Rb3CoO3 in P21/c / PBE+U / volume per atom: 20.8 A^3/atom
ZrTiO4 in P-4m2 / SevenNet-l3i5 (machine-learned potential) / volume per atom: 10.9 A^3/atom
VMo3Te2S6 in Pm, +1.6% uniaxial strain along [100] / DFT-LDA / volume per atom: 18.8 A^3/atom
TiSn2S5Se in P3m1, +2.25% uniaxial strain along [0001] / rev-vdW-DF2 / volume per atom: 22.6 A^3/atom
cubic cobalt(II) oxide in Fm-3m / RPBE (remark: not the ground state) / volume per atom: 10.0 A^3/atom [experiment: volume = 9.65 Å³/atom (diffraction)]
tungsten (W) in Im-3m / DFT (PBE) / volume per atom: 16.0 A^3/atom [experiment: volume = 15.85 Å³/atom (298 K, diffraction)]
ordered Hf0.5Ti0.5O2 in C2/m, +2% biaxial strain in the (010) plane / DFT (PBE) / volume per atom: 13.4 A^3/atom
Ti2YScO6 in P3m1 / DFT (PBE) / volume per atom: 11.0 A^3/atom